| crystal | space group | measured | theory | volume [A^3/atom] |
|---|---|---|---|---|
| FeNi4Al5 | P4/mmm, No. 123 | - | r2SCAN | 11.9 |
| W4PCl11 | P1, No. 1 | - | r2SCAN+U+rVV10 | 24.9 |
| Mg2AgAuAs2 | Pm | - | r2SCAN | 20.1 |
| NdMnPO | P4/nmm, No. 129 | - | r2SCAN | 17.5 |
| ordered SnSe0.2S0.8 | C2/m, No. 12 | - | r2SCAN+rVV10 | 24.7 |
| VFeCo2 | R-3m, No. 166 | - | r2SCAN | 11.3 |
| Zr2Ti4N3S3 | C2/c | - | r2SCAN | 13.2 |
| C6H18N2O10Te2V2 | P21/c | volume 9.56 Å³/atom (100 K, diffraction) | r2SCAN+U+rVV10 | 9.3 |
| Hf2PtZn | P4/mmm, No. 123 | - | r2SCAN | 17.9 |
| Mg5ZnIn2 | P63/mmc | - | r2SCAN | 22.9 |
| CdHPO3 (cadmium phosphite) | R-3, No. 148 | volume 12.26 Å³/atom (293 K, diffraction) | r2SCAN | 12.4 |
| Rb2PdSnBr6 | Fm-3m | - | r2SCAN+rVV10 | 31.9 |
| Fe2HfAl | P4/mmm, No. 123 | - | r2SCAN | 14.3 |
| EuPdTeO6 | P312, No. 149 | - | r2SCAN | 13.5 |
| LaMg2P2 | P-3m1, No. 164 | - | r2SCAN | 22.3 |
| Fe5O3F7 | C2 | - | r2SCAN+U | 11.5 |
| MgMn2S4 | I41/amd, No. 141 | - | r2SCAN | 19.3 |
| YNi2Al2 | I4/mmm | - | r2SCAN | 16.1 |
| vacancy-ordered double perovskite Cs2PdI6 | - | - | r2SCAN+rVV10 | 40.0 |
| KSr2F6 | Immm, No. 71 | - | r2SCAN | 17.3 |
| C12H9NO4S2 | P-1, No. 2 | - | r2SCAN+rVV10 | 10.3 |
| RbAgHfTeSe2 | P21/m, No. 11 | - | r2SCAN+rVV10 | 28.0 |
| CuMn2O4 | Imma | CuMn2O4 (Fd-3m): volume 10.25 Å³/atom (diffraction) | r2SCAN+U | 10.5 |
| Dy2Re3Si5 | P4/mnc, No. 128 | - | r2SCAN | 16.5 |